compound  space group  system  measured  functional  remark  result
cubic Cs3Sb  Fm-3m  -1.2% uniaxial strain along [110]  -  DFT-PBEsol  without LO-TO splitting  maximum zone-center phonon frequency (no LO-TO splitting) 75 1/cm
ZnSiN2  R-3m, rhombohedral  -  ZnSiN2 (Pna21): refractive index 2.18 (film, at 676.4 nm, in the basal plane, TM guided mode, assumed to be n_y)  DFT-PBE  -  min. optical phonon freq. at Γ (imag. as negative) 82.52 1/cm; average ε∞ 6.892; mean long-wavelength refractive index 2.625; birefringence Δn (ne − no) 0.188
W2Mo  Fmmm, orthorhombic  +1.5% [100] uniaxial strain  -  EAM (force field)  -  cell volume per atom 15.9 Å³ per atom
CdZn3S3Se  Cm, monoclinic  +1.6% (001) biaxial strain  -  PBE0@PBE  -  calculated band gap Eg 3.16 eV
W2MoVS8  Pmm2, orthorhombic  -  -  GFN1-xTB (tight binding)  -  B0 53 GPa
TiNbN2  P-6m2  on the lattice of HfNbN2  -  DFT (r2SCAN)  -  DOS within ~0.2 eV of EF 0.526 states/eV per atom; average Fermi velocity 3.178 10⁵ m/s
TaNb3As2P2  Cm, monoclinic  -  -  r²SCAN+rVV10  -  cell volume per atom 16.7 Å³ per atom
Hf5SiN8  I-4  -  -  DFT-PBE  -  electron effective mass 1.48 m0
YInN2  P4/mmm, tetragonal  -  -  DFT-PBE  -  min. optical phonon freq. at Γ (imag. as negative) 111.0 1/cm
Sc8P3I3  C2/m  -  -  DFT-PBE  -  a-axis lattice constant 25.65 angstrom; unit cell dimension b 3.747 angstrom; unit cell dimension c 7.073 angstrom; ρ 4.155 g/cm³; average nearest-neighbor distance ⟨dNN⟩ 2.696 angstrom; β (conventional cell) 101.6 degrees
TaWCo6  P-6m2, hexagonal  -3.6% (11-20) biaxial strain  -  DFT-PBEsol  doubtful  average in-plane stress (σxx + σyy)/2 (tensile > 0) -20.16 GPa
HfSn2SSe5  -  isolated sheet, uniaxial strain of +0.5% parallel to the shortest primitive vector  -  PET-OMat-S (machine-learned potential)  -  E(ε) − E(0) 0.181 meV per atom; uniaxial stress (tension positive) 0.275 N/m
GeSnO4  Cmmm  -  -  DFT-PBEsol  -  calculated band gap Eg 0.97 eV
YAlO3  R32, rhombohedral  -  -  HSE06@PBE  -  calculated band gap Eg 5.91 eV
Nb2MoGeSi5  Cm, monoclinic  -  -  PET-OMat-S (machine-learned potential)  -  B0 168 GPa
Cu3In5Sn3Sb  Amm2, orthorhombic  -  -  DFT-PBEsol  -  cell volume per atom 23.3 Å³ per atom
Cu9In2Sn  P-3m1, trigonal  -  -  WC  -  DOS within ~0.4 eV of EF 0.276 states/eV per atom
CoPt3Ni2Si3  P3m1, trigonal  -  -  DFT-PBE  -  a-axis lattice constant 3.456 angstrom; unit cell dimension c 12.83 angstrom; ρ 10.58 g/cm³; average nearest-neighbor distance ⟨dNN⟩ 2.391 angstrom
ZrMoO4F2  Pmmm, orthorhombic  -  -  RPBE  -  formation energy from the elements -2.57 eV per atom
YCl  R-3m, rhombohedral  in the unit cell of ZrCl  -  DFT (LDA)  -  D(EF) 1.155 states/eV per atom; average Fermi velocity 1.676 10⁵ m/s
KLaHf2O6  P4/mmm  -  -  PBEsol+D3(BJ)-ATM  without LO-TO splitting  maximum zone-center phonon frequency (no LO-TO splitting) 792 1/cm
ScCu3Se3  R-3  +1.5% biaxial strain in the (0001) plane  -  vdW-DF-cx  -  harmonic average of the effective mass of holes over crystal directions 0.326 m0; E(ε) − E(0) 3.075 meV per atom; average in-plane stress (σxx + σyy)/2 (tensile > 0) 1.729 GPa
CdHgZn2S4  Cm  -  -  DFT-PBE  -  electron effective mass 0.12 m0
rhombohedral KNbO3  R3m  -  -  B3PW91  -  calculated smallest valence-to-conduction band gap at the same k-point 4.971 eV
BiFeO3  R3c  +0.5% biaxial strain in the (0001) plane  unstrained BiFeO3 (R3c): volume 12.36 Å³/atom (296 K, diffraction)  DFT-PBEsol  not the ground state  cell volume per atom 11.6 Å³ per atom
InScAlN3  P3m1  -  -  BLYP  -  electron effective mass 0.29 m0
WN  P63mc, hexagonal  -  WN (P-6m2): volume 10.23 Å³/atom (diffraction)  DFT-PBEsol  -  cell volume per atom 10.0 Å³ per atom
Zr2Se3S3  -  isolated sheet  -  DFT (LDA)  doubtful  valence band maximum below the vacuum level 5.31 eV
MgCd2GeO4  Amm2  -  -  SCAN  -  calculated band gap Eg 0.51 eV
CsNa7Co2O6  C2/m, monoclinic  -  -  PBE+U  -  a-axis lattice constant 10.98 angstrom; unit cell dimension b 4.451 angstrom; unit cell dimension c 10.84 angstrom; β (conventional cell) 90.30 degrees
Ga5As2Sb3  R3m, rhombohedral  -2% (0001) biaxial strain  -  DFT-PBEsol  -  calculated band gap Eg 0.00 eV
1T-SnSe2  P-3m1, trigonal  -  volume 25.64 Å³/atom (diffraction)  DFT (LDA)  -  cell volume per atom 24.5 Å³ per atom